Computed values

| formula | symmetry | system | experimental value | method | remark | magnetization M [Bohr magnetons per atom] |
|---|---|---|---|---|---|---|
| Fe2PtPdSi2 | P4mm | - | - | DFT-PBEsol | - | 0.59 |
| CeCuSi | P63/mmc | - | saturation moment per atom = 0.4 μB (powder, 4.2 K, magnetization to 35 T extrapolated to zero field) | AM05+SOC | - | 0.27 |
| CsNiS2 | R-3m | - | - | DFT-PBEsol | - | 0.24 |
| La2Co2NiPt | Pmma | 1 + 1 superlattice | - | TM | - | 0.20 |
| Fe2CoNi4W | P4/mmm | superlattice with a 1 + 1 repeat | - | TPSS | - | 0.81 |
| VFe2Pt2 | C2/m | - | - | DFT-PBEsol | doubtful | 0.90 |
| Co6NiPt | P4/mmm | 1 + 1 superlattice | - | DFT-r2SCAN | - | 1.56 |
| ordered TiFe2Al0.5Ga0.5 | Pmma | superlattice with a 2 + 2 repeat | - | DFT-r2SCAN | doubtful | 0.27 |
| Nb2Fe | I4/mmm | - | - | DFT (LDA) | - | 0.19 |
| Pt4CoNi | P4/nmm | - | - | LDA (VWN) | - | 0.62 |
| MnRhCoAl | F-43m | - | - | DFT-HSE06 | - | 1.25 |
| CoPt3Al2 | Cm | - | - | OFR2 | - | 0.20 |
| TiCrMo2C2N2 | P3m1 | superlattice with a 1 + 1 repeat | - | DFT-PBEsol | - | 0.06 |
| Lu2NbVCo8 | P-4m2 | superlattice with a 1 + 1 repeat | - | DFT-r2SCAN | - | 1.06 |
| Na2TiAlTe4 | P-3m1 | superlattice with a 1 + 1 repeat | - | DFT-r2SCAN | - | 0.12 |
| Sr2VO3 | P-3m1 | - | - | DFT-HSE06 | not the ground state | 0.50 |
| UPS | P4/nmm | - | saturation moment per atom = 0.3433 μB (single crystal, 20 K, vibrating-sample magnetometry) | DFT-HSE06 | - | 0.69 |
| Fe6AlCd | Pm-3 | 1 + 1 superlattice | - | optPBE-vdW | - | 1.67 |